Calculated properties

Within r2SCAN, Cl2CsGeI (space group Cm) is found to have an atomic volume of 38.1 Å3/atom.
Within r2SCAN+rVV10, EuLiSb (space group P-6m2) is found to have an atomic volume of 26.6 Å3/atom.
Within r2SCAN, BNa3O3 (space group Cmc21) is found to have an atomic volume of 11.9 Å3/atom. When BNa3O3 (P21/c) is measured, the volume is 12.18 Å³/atom (diffraction).
Within r2SCAN, CoRhGe2 (space group P21/m) is found to have an atomic volume of 14.2 Å3/atom.
Within r2SCAN+rVV10, ClF3Nb (space group C2/m) is found to have an atomic volume of 16.7 Å3/atom.
BeIrOsSiTh (space group P21/m) (without spin polarization) was studied in r2SCAN, where its atomic volume equals 16.4 Å3/atom.
12R-AlCs2F6Na was studied in r2SCAN, where its atomic volume equals 16.3 Å3/atom. As measured, it has a volume of 16.42 Å³/atom (diffraction).
Within r2SCAN, chalcopyrite MnP2Si is found to have an atomic volume of 19.6 Å3/atom.
In2PdTe4 (space group I4/m) was studied in r2SCAN, where its atomic volume equals 33.6 Å3/atom.
Within r2SCAN, Li2Ni7 (space group P-31m) is found to have an atomic volume of 10.6 Å3/atom.
Within r2SCAN, B7CaLiSi (space group Pmc21) is found to have an atomic volume of 11.3 Å3/atom.
Within PBE, NbScTi2 (space group Fm-3m) is found to have an atomic volume of 18.8 Å3/atom.
FeSe2 (space group Cmce) was studied in r2SCAN, where its atomic volume equals 28.8 Å3/atom. In the lab, FeSe2 (Pnnm) shows a volume of 16.58 Å³/atom (diffraction).
AlAsNb2Ru3 (space group R3m) (without spin polarization) was studied in r2SCAN, where its atomic volume equals 15.9 Å3/atom.
Tm3NbO7 (space group Cm) was studied in PBE, where its atomic volume equals 13.1 Å3/atom.
Within r2SCAN+U, LiNiF4 (space group Cmm2) is found to have an atomic volume of 10.3 Å3/atom.